crystal	space group	system	theory	remark	calculated band gap [eV]	expt.
YGaO3	I4/mcm	-	LAK	-	4.1	-
ZrSnO4	P21/c	-	LDA	-	3.0	-
1T-hafnium disulfide	P-3m1	2D sheet, 4 monolayers	HSE06@PBE	-	2.0	bulk HfS2 (1T octahedral layered, P-3m1): band gap = 1.96 eV
tantalum arsenide (TaAs)	I41md	-	LAK	-	0.0	-
SnGe5	P3m1	(11-20)-oriented surface, 8.4-Å-thick slab passivated with hydrogen	PBE+D3	-	0.7	-
K2BiAsSnS6	P3	-	GW (G₀W₀@PBE)	-	2.3	-
ZrTiNbN3	Imm2	(010)-oriented surface, 8.8 Å thick film	rev-vdW-DF2	-	0.0	-
ThPd	Pnma	(001)-oriented surface, 5.8 Å thick film	PBEsol	-	0.0	-
HfSn3O8	Immm	-	r2SCAN	doubtful	2.5	-
K2AgAs	Cmcm	-	HSE06@PBE	-	1.8	-
ordered Ba0.5Sr0.5TiO3	R3m	-	PBEsol	-	2.1	Ba0.5Sr0.5TiO3 (alloy, Pm-3m): optical gap = 3.05 eV (film, spin-coated at 5500 rpm on Si(100), annealed 850 C, reflectance Tauc plot)
CoPtAl2	Pmc21	(010)-oriented surface, 20.6 Å thick film	PBEsol	-	0.0	-